First-principles data

* Pb2Fe2OS2F2 (#139), -1% biaxial strain in the (001) plane: HISS largest atomic spin magnetic moment 3.489 Bohr magnetons, strain-induced change in total energy 2.074 meV atom⁻¹, average of the two in-plane principal stresses (tension taken as positive) -2.009 GPa
* BaSrMnTeO6 (F-43m): TASK (remark: not the ground state) largest atomic spin magnetic moment 4.520 Bohr magnetons
* Cs2KCuF6 (#225), -2.4% biaxial strain in the (111) plane: HSE06 largest atomic spin magnetic moment 1.303 Bohr magnetons, strain-induced change in total energy 4.037 meV atom⁻¹, average of the two in-plane principal stresses (tension taken as positive) -1.501 GPa
* ZnRhF6 (R-3): HSE06 largest atomic spin magnetic moment 0.796 Bohr magnetons
* MnCu2SiS4 (Pmn21): HLE17 largest atomic spin magnetic moment 4.491 Bohr magnetons; vs measured: ordered moment = 4.1 μB (for Mn, give or take 0.1, at 2 K, by neutron diffraction, on a powder)
* MgNiO2 (#141): HSE06 (remark: not the ground state) largest atomic spin magnetic moment 1.749 Bohr magnetons
* In2CrN3 (#12): optPBE-vdW largest atomic spin magnetic moment 2.866 Bohr magnetons
* LiCo2GaS4 (#121): r²SCAN largest atomic spin magnetic moment 2.312 Bohr magnetons
* YMn2Zn (#160): GGA-PBEsol (remark: doubtful) largest atomic spin magnetic moment 0.488 Bohr magnetons
* CaMo2O4 (#141), +3.6% uniaxial strain along [100]: SOGGA11 largest atomic spin magnetic moment 1.266 Bohr magnetons, strain-induced change in total energy 12.68 meV atom⁻¹, tension-positive uniaxial stress 10.20 GPa
* NiWF6 (R-3): rVV10 largest atomic spin magnetic moment 1.456 Bohr magnetons
* SrCu2F6 (#162), on the lattice of SrNi2F6: GGA-PBEsol largest atomic spin magnetic moment 0.744 Bohr magnetons
* Cu2MnSiSe4 (Fmm2): OFR2 largest atomic spin magnetic moment 4.213 Bohr magnetons
* YOsH6 (#166): GGA-PBEsol (remark: doubtful: the result may have an error that comes from the set-up or the analysis) largest atomic spin magnetic moment 0.289 Bohr magnetons
* copper niobate (#2): optPBE-vdW (remark: not the ground state) largest atomic spin magnetic moment 0.598 Bohr magnetons
* NaFeO3 (R-3): GGA-PBEsol largest atomic spin magnetic moment 2.062 Bohr magnetons